Benchmark for BaGeF6 (R-3m)

### Lattice constant a
| source | value | notes |
|---|---|---|
| DFT-PBE | 7.497 Å | calculated |
| DFT-r2SCAN | 7.329 Å | calculated |
| DFT-HSE06 | 7.379 Å | calculated |
| lab | 7.3 Å | BaSiF6 type |

### Lattice constant c
| source | value | notes |
|---|---|---|
| DFT-PBE | 7.219 Å | calculated |
| DFT-HSE06 | 7.16 Å | calculated |
| DFT-r2SCAN | 7.106 Å | calculated |
| lab | 7.11 Å | BaSiF6 type |

### Density
| source | value | notes |
|---|---|---|
| DFT-HSE06 | 4.777 g/cm³ | calculated |
| r2SCAN+rVV10 | 4.97 g/cm³ | calculated |
| DFT-PBE | 4.592 g/cm³ | calculated |
| r2SCAN+U | 4.87 g/cm³ | calculated |
| PBE0 | 4.77 g/cm³ | calculated |
| DFT-r2SCAN | 4.86 g/cm³ | calculated |
| lab | 4.56 g/cm³ | - |

### Volume
| source | value | notes |
|---|---|---|
| PBE+D3 | 14.62 Å³/atom | calculated |
| WC | 13.72 Å³/atom | calculated |
| PET-OMAD-S (machine-learned potential) | 13.8 Å³/atom | calculated |
| r2SCAN+rVV10 | 13.54 Å³/atom | calculated |
| DFT-HSE06 | 14.07 Å³/atom | calculated |
| SevenNet-l3i5 (machine-learned potential) | 14.6 Å³/atom | calculated |
| PET-OMat-S (machine-learned potential) | 14.62 Å³/atom | calculated |
| DFT-PBEsol | 13.68 Å³/atom | calculated |
| DFT-PBE | 14.64 Å³/atom | calculated |
| vdW-DF2 | 14.74 Å³/atom | calculated |
| PBE0 | 14.11 Å³/atom | calculated |
| DFT-r2SCAN | 13.82 Å³/atom | calculated |
| r2SCAN+U | 13.82 Å³/atom | calculated |
| PET-MAD-S 1.6 (machine-learned potential) | 13.83 Å³/atom | calculated |
| lab | 13.63 Å³/atom | diffraction |